## AlAuSe₂ (P4₂/m), with the lattice vectors of AgAlSe₂
HSE06 hybrid DFT results
theoretical electronic band gap: 3.72 eV

## Hf₂Se₄IBr₃ (P1)
r2SCAN+D3(BJ) results
directionally averaged hole effective mass (harmonic mean): 1.844 m_0
frequency of the highest optical mode at Γ in the computed cell: 317.6 cm⁻¹
E_mix (ref. HfSe₂I₂ and HfSe₂Br₂, both C2/m): 6.352 meV per atom

## SrBa₄Te₅ (I4/mmm)
vdW-DF2 results
directionally averaged hole effective mass (harmonic mean): 0.416 m_0

## AgCu2Ga (P4/mmm), on the lattice of RhCu2Ga
r2SCAN meta-GGA results
DOS within ~0.2 eV of EF: 0.263 states/eV per atom
average vF: 11.47 10⁵ m/s

## HfTi2Si6 (C222)
HSE06 hybrid DFT results
formation enthalpy: -0.52 eV per atom

## CuZnSr₂O₄ (Amm2)
BEEF-vdW results
atomic volume: 14.4 A^3/atom

## FrInS2 (C2/c)
r2SCAN+rVV10 results
electron effective mass m*: 0.29 m_0

## SrPt2Zn3 (P6/mmm), +3.38% shear strain between [11-20] and [1-100]
GGA-PBEsol results
remark: without LO-TO splitting
highest phonon wavenumber at q = 0 (without LO–TO splitting): 227 cm⁻¹

## Zn₃Mg₃S₂Se₄ (Cm)
GGA-PBEsol results
G_VRH: 21.04 GPa
Hill Young's modulus EH: 56.38 GPa
frequency of the highest optical mode at Γ in the computed cell: 357.4 cm⁻¹
polycrystalline Poisson's ratio ν (Hill average): 0.340
longitudinal sound velocity vl (polycrystalline): 4.717 km s⁻¹
S-wave velocity of the polycrystalline material: 2.322 km s⁻¹

## pyrophanite (TiMnO₃)
r2SCAN meta-GGA results
ρ: 4.662 g/cm^3
mean nearest-neighbor separation: 1.920 Å
lattice parameter a: 5.117 Å
cell parameter along the c axis: 14.21 Å
Ti-site bond length averaged over the 6 nearest neighbours: 1.986 Å
measured: density = 4.605 g/cm³ (pyrophanite, X-ray density), a = 5.138, c = 14.282 Å (ilmenite, powder, 300 K, hexagonal setting, joint x-ray and neutron Rietveld refinement)

## Sn₂PtCdO₆ (Cmmm), +1.5% axial strain in the [001] direction
GGA-PBEsol results
atomic volume: 12.7 A^3/atom

## KHClI (Pm)
PET-OMat-S (machine-learned potential) results
G_VRH: 3.13 GPa
Hill Young's modulus EH: 8.07 GPa
polycrystalline Poisson's ratio ν (Hill average): 0.290
longitudinal sound velocity vl (polycrystalline): 2.214 km s⁻¹
S-wave velocity of the polycrystalline material: 1.204 km s⁻¹
Debye temperature ΘD from the average sound velocity: 118.0 K

## ZrSe2 (P63mc)
rVV10 results
remark: without LO-TO splitting
highest phonon wavenumber at q = 0 (without LO–TO splitting): 245 cm⁻¹

## AlCd₃ScO₆ (R3m)
HSE06 hybrid DFT results
theoretical electronic band gap: 2.05 eV

## Al₃BN₄ (R3m)
r2SCAN meta-GGA results
atomic volume: 9.3 A^3/atom

## VSb₂ (I4/mcm), with the lattice vectors of FeSb₂
LDA (VWN) results
DOS within ~0.2 eV of EF: 0.935 states/eV per atom

## B20 RuGe
SOGGA results
theoretical Eg (direct): 0.261 eV
measured: band gap = 0.15 eV (B20 cubic, ceramic, electrical resistivity)

## ZrSc₄C₄ (I4/m)
HSE06 hybrid DFT results
theoretical electronic band gap: 0.00 eV

## W₂TaNbSi₂ (Fmm2)
r2SCAN meta-GGA results
formation enthalpy: -0.37 eV per atom

## AgRhGeS4 (Imma)
r2SCAN meta-GGA results
directionally averaged hole effective mass (harmonic mean): 0.632 m_0

## AlCdZnNaSe₃S (P1)
r2SCAN+D4 results
remark: doubtful
directionally averaged hole effective mass (harmonic mean): 0.474 m_0

## AlFeLa₂O₆ (I4/m), under biaxial strain of +1.5% in the (001) plane
HLE17 results
remark: not the ground state
maximum local spin moment: 4.004 μB

## InSnAu₂Sb (P3m1)
r2SCAN meta-GGA results
ρ0λ along c: 9.562 10⁻¹⁶ Ω m²

## AgHg2AlTe4 (I-42m), at 1.5 GPa
r2SCAN+rVV10 results
atomic volume: 31.5 A^3/atom